Calculated properties

t-lanthanum niobate was studied in SevenNet-l3i5 (machine-learned potential), where its volume equals 14.5 Å³ per atom. Experiment gives LaNbO4 (C2/c) a volume of 13.95 Å³/atom (diffraction).

The (101) facet of lanthanum gold oxide LaAuO (P4/nmm) (7.0 Å thick) was studied in HSE12s, where its ionization potential equals 3.87 eV.

Within DFT (r2SCAN), AlAu6Ga2Sr3Zn3 (F222) is found to have a formation energy of -0.61 eV per atom.

RbCaVI2Cl4 (C2) was studied in DFT-PBEsol, where its net magnetic moment equals 0.22 μB per atom.

intermetallic Sc3Rh(010) (Pnma) (8.4 Å thick) was studied in hybrid DFT (HSE06), where its calculated band gap equals 0.00 eV. In experiments on bulk Sc3Rh (phase not stated), the band gap is 0 eV (a metal, no gap).

Within BEEF-vdW, the (001) surface of TaRu2 (I41/amd) (18.0 Å film) (remark: doubtful: it includes the strain energy of another functional's geometry) is found to have a surface energy of 2.74 J/m².

Cadmium on the calcium site (Cd_Ca) in orthorhombic CaGe2O5 (substitution level 1/4) was studied in hybrid DFT (HSE06), where its substitution energy equals 4.62 eV.

Co substituting for Ga in orthorhombic LaGaO3 (Pnma) (1 in 8) was studied in hybrid DFT (HSE06) (remark: doubtful: the run may have ended in a false, metastable or unconverged electronic or spin state), where its calculated widest gap near the Fermi level equals 2.934 eV. In the lab, undoped LaGaO3 (orthorhombic perovskite, Pnma) shows a band gap of 4.4 eV.